Task: estimate the r²SCAN result for GdHfOs4 [F-43m].
Answer: total magnetic moment per atom 1.12 μB/atom

Q: What does GGA-PBE give for tetragonal RbEu2F5 [I4/mcm, tetragonal]?
A: The formation energy is -3.40 eV per atom.

Task: estimate the r²SCAN result for monoclinic LiVO2 [Cm, monoclinic].
Answer: cell volume per atom 8.9 Å^3/atom

Task: estimate the HSE result for orthorhombic CsMgScSe3 [Cmcm, orthorhombic].
Answer: theoretical E_g^dir 2.96 eV

Q: What does r²SCAN give for monoclinic Os3As4Te2 [P2_1/c, monoclinic]?
A: The total magnetic moment per atom is 0.00 μB/atom.

In the lab, VO (Fm-3m) shows a density of 5.758 g/cm³ and a cohesive energy of 1195 kJ/mol (heats of formation).
Task: estimate the r²SCAN result for orthorhombic VO (vanadium(II) oxide) [Cmcm, orthorhombic].
Answer: D_calc 5.65 g/cm³ and atomization energy per atom 5.96 eV per atom

Q: What does G0W0@r²SCAN give for hexagonal diyttrium dioxide sulfide [P-3m1, trigonal]?
A: The E_g,dir − E_g (G0W0 on r2SCAN) is 0.10 eV.

Q: What does HSE give for CsSi2BO6 [Cc]?
A: The theoretical VBM–CBM gap is 5.81 eV.

Measurements on AuSn (P63/mmc) find a volume of 22.35 Å³/atom (diffraction).
Task: estimate the r²SCAN result for delta-AuSn [P6_3/mmc, hexagonal].
Answer: cell volume per atom 23.0 Å^3/atom

Q: What does r²SCAN give for orthorhombic LiSmSn2 [Cmcm, orthorhombic] (remark: 4f moments left out)?
A: The total magnetic moment per atom is 0.00 μB/atom.

Q: What does r²SCAN give for Y2BeThO6 [Cmc21]?
A: The total magnetic moment per atom is 0.00 μB/atom.

Q: What does AFQMC on cohesion (against r²SCAN) give for rorisite (calcium chlorofluoride)?
A: The cohesive energy correction ΔE_coh from AFQMC is -0.07 eV per atom.

Task: estimate the HSEsol result for ZnInAlTe4 [I-4].
Answer: cell volume per atom 31.3 Å^3/atom

Experiment gives FeO(OH) (Cmc21) a formation enthalpy of -549.6 kJ/mol (at 298 K, by acid-solution calorimetry).
Task: estimate the r²SCAN+U result for γ-FeO(OH) [Cmc21].
Answer: formation energy -1.46 eV per atom

Task: estimate the r²SCAN result for Sc2Co2In [P4/mbm].
Answer: total magnetic moment per atom 0.37 μB/atom

Task: estimate the HSE result for tetragonal Ag2RaGeS4 [I-42m, tetragonal].
Answer: theoretical VBM–CBM gap 1.71 eV

Task: estimate the r²SCAN+rVV10 result for orthorhombic SnIBr (tin(II) bromide iodide) [Pnma, orthorhombic].
Answer: D_calc 5.38 g/cm³, decomposition energy (negative if stable) 22 meV atom⁻¹ and atomization energy per atom 2.80 eV per atom

Task: estimate the r²SCAN+U result for monoclinic Bi2FeGaO6 [C2/m, monoclinic].
Answer: largest site-resolved magnetic moment 3.85 μB, saturation magnetization 0.00 T and E(lowest non-FM order) − E(FM) -130 meV per magnetic atom

Measurements on Te (amorphous) find a formation enthalpy of 2.7 kcal/mol, or 0.117 eV/atom (298 K).
Q: What does GGA-PBE give for Te [I4/mcm]?
A: The formation energy is 0.11 eV per atom.

Q: What does r²SCAN give for CsAgF5 [P4/mmm]?
A: The total magnetic moment per atom is 0.00 μB/atom.

Q: What does GGA-PBEsol give for monoclinic EuBiO4 [P2/c, monoclinic]?
A: The energy to promote an f electron to empty band states (Hubbard-I limit) is 5.9 eV.

Q: What does r²SCAN+rVV10 give for orthorhombic CoTeI [Pmmn, orthorhombic]?
A: The D_calc is 6.61 g/cm³, the decomposition energy (negative if stable) is 73 meV atom⁻¹, the atomization energy per atom is 3.13 eV per atom and the electronic density of states at the Fermi level N(E_F) is 0.28 per eV per atom.

Q: What does r²SCAN+U give for orthorhombic Sr5Co2Fe2O11 [Aea2, orthorhombic]?
A: The formation energy is -2.33 eV per atom.

Q: What does r²SCAN+rVV10 give for tetragonal KTa2O4F3 [I4/mmm, tetragonal]?
A: The total magnetic moment per atom is 0.00 μB/atom.